Calculated properties

Calculations on NaBaTiBiO6 in F-43m (at 3 GPa) with DFT-r2SCAN yield a unit-cell parameter a of 8.046 angstrom, a ρ of 6.545 g/cm3, a mean nearest-neighbor separation of 2.141 angstrom, a minimum first-shell coordination distance d$_{min}$ of Na of 2.845 angstrom, a maximum first-shell Na–neighbour separation r$_{max}$ of 2.845 angstrom and a (V − V$_0$)/V$_0$ of -1.840 %.
Calculations on ZrMo2O8 in P-3m1 (+0.75% biaxial strain in the (0001) plane) with PBE+D3(BJ) yield a unit-cell parameter a of 5.968 angstrom, a ρ of 3.901 g/cm3, a mean nearest-neighbor separation of 1.793 angstrom, a minimum first-shell coordination distance d$_{min}$ of Zr of 2.088 angstrom and a maximum first-shell Zr–neighbour separation r$_{max}$ of 2.088 angstrom. Measurements on unstrained ZrMo2O8 (monoclinic, C2/c) find a density of 4.771 g/cm³ (powder, X-ray density, X-ray diffraction).
Calculations on NaBa$_4$CrO$_6$ in No. 63 with PBE+U yield a unit-cell parameter a of 13.96 angstrom, a lattice constant b of 5.668 angstrom and a unit cell dimension c of 11.48 angstrom.
Calculations on iron(II) oxide in No. 225 (starting from the halite prototype) with DFT-PBEsol yield a unit-cell parameter a of 4.249 angstrom, a ρ of 6.221 g/cm3, a mean nearest-neighbor separation of 2.124 angstrom and a minimum Fe–neighbor distance d$_{min}$ of 2.124 angstrom. Measurements on it find a = 4.31 Å (wüstite, rock-salt, non-stoichiometric, iron-deficient) and a density of 5.74 g/cm³.
Calculations on ordered Cd$_{0.25}$Zn$_{0.25}$Hg$_{0.5}$Te in No. 111 with DFT-PBEsol yield a unit-cell parameter a of 6.407 angstrom, a unit cell dimension c of 6.401 angstrom, a ρ of 6.885 g/cm3, a mean nearest-neighbor separation of 2.714 angstrom, a minimum first-shell coordination distance d$_{min}$ of Cd of 2.809 angstrom and a maximum first-shell Cd–neighbour separation r$_{max}$ of 2.809 angstrom.
With DFT-PBEsol, we obtain for CaZnO$_2$ in No. 156 (+1% isotropic strain within the (0001) plane) a unit-cell parameter a of 3.258 angstrom, a unit cell dimension c of 15.21 angstrom, a ρ of 4.897 g/cm3, a mean nearest-neighbor separation of 2.248 angstrom, a minimum first-shell coordination distance d$_{min}$ of O of 2.205 angstrom and a maximum first-shell O–neighbour separation r$_{max}$ of 2.350 angstrom.
With DFT-PBEsol, we obtain for CsGaOSe in No. 25 (under 1 GPa) a unit-cell parameter a of 3.386 angstrom, a lattice constant b of 3.984 angstrom, a unit cell dimension c of 7.233 angstrom, a ρ of 5.064 g/cm3, a mean nearest-neighbor separation of 2.275 angstrom and a minimum first-shell coordination distance d$_{min}$ of Se of 2.413 angstrom.
Calculations on boron nitride in No. 42 (-2% strain applied along the [010] axis) with rev-vdW-DF2 yield a unit-cell parameter a of 2.513 angstrom, a lattice constant b of 6.427 angstrom, a unit cell dimension c of 4.344 angstrom, a ρ of 2.350 g/cm3, a mean nearest-neighbor separation of 1.449 angstrom and a minimum first-shell coordination distance d$_{min}$ of N of 1.449 angstrom. Experimentally, unstrained BN (phase not stated) has a density of 2.27 g/cm³ (theoretical density).
Calculations on K$_4$MgCo$_3$F$_{12}$ in No. 5 with PBE+U yield a unit-cell parameter a of 16.40 angstrom, a lattice constant b of 8.201 angstrom, a unit cell dimension c of 4.108 angstrom and a cell angle beta (conventional cell) of 90.00 deg.
Calculations on hexagonal NbMo2ReS8 in P-6m2, #187 with PBE+D3(BJ) yield a unit-cell parameter a of 3.201 angstrom, a unit cell dimension c of 23.71 angstrom, a ρ of 5.742 g/cm3, a mean nearest-neighbor separation of 2.412 angstrom, a minimum first-shell coordination distance d$_{min}$ of Mo of 2.409 angstrom and a maximum first-shell Mo–neighbour separation r$_{max}$ of 2.415 angstrom.
With DFT-PBEsol, we obtain for thallium gallium telluride in No. 140 (-1.5% strain applied along the [001] axis) a unit-cell parameter a of 8.384 angstrom, a unit cell dimension c of 6.664 angstrom, a ρ of 7.504 g/cm3, a mean nearest-neighbor separation of 2.821 angstrom, a minimum first-shell coordination distance d$_{min}$ of Te of 2.651 angstrom and a maximum first-shell Te–neighbour separation r$_{max}$ of 2.651 angstrom. In experiments on unstrained TlGaTe2 (I4/mcm), a = 8.429, c = 6.865 Å (diffraction).
Calculations on HfTi$_2$NbSi$_4$ in No. 47 (+1.2% isotropic strain within the (001) plane) with DFT-r2SCAN yield a unit-cell parameter a of 3.701 angstrom, a lattice constant b of 4.551 angstrom, a unit cell dimension c of 7.484 angstrom, a ρ of 6.316 g/cm3, a mean nearest-neighbor separation of 2.621 angstrom and a minimum first-shell coordination distance d$_{min}$ of Nb of 2.607 angstrom.
Calculations on Ge$_2$SbAsTe$_5$ in No. 156 (+1.5% isotropic strain within the (0001) plane) with rev-vdW-DF2 yield a unit-cell parameter a of 4.276 angstrom, a unit cell dimension c of 16.63 angstrom, a ρ of 6.180 g/cm3, a mean nearest-neighbor separation of 2.975 angstrom, a minimum first-shell coordination distance d$_{min}$ of As of 2.886 angstrom and a maximum first-shell As–neighbour separation r$_{max}$ of 3.066 angstrom.
Calculations on TiGe$_2$O$_6$ in No. 21 (under 5 GPa) with DFT-PBEsol yield a unit-cell parameter a of 5.239 angstrom, a lattice constant b of 9.529 angstrom, a unit cell dimension c of 6.032 angstrom, a ρ of 3.189 g/cm3, a mean nearest-neighbor separation of 1.730 angstrom and a minimum first-shell coordination distance d$_{min}$ of Ti of 1.779 angstrom.
With PBE+U, we obtain for Eu$_5$Ni$_2$B$_6$ in No. 166 a unit-cell parameter a of 5.505 angstrom and a unit cell dimension c of 25.77 angstrom.
With DFT-PBEsol, we obtain for ordered NiSi$_{0.25}$Ge$_{0.75}$ in No. 6 (+2% strain applied along the [001] axis) a unit-cell parameter a of 5.271 angstrom, a lattice constant b of 3.373 angstrom, a unit cell dimension c of 5.807 angstrom, a ρ of 7.731 g/cm3, a mean nearest-neighbor separation of 2.313 angstrom and a minimum first-shell coordination distance d$_{min}$ of Si of 2.264 angstrom.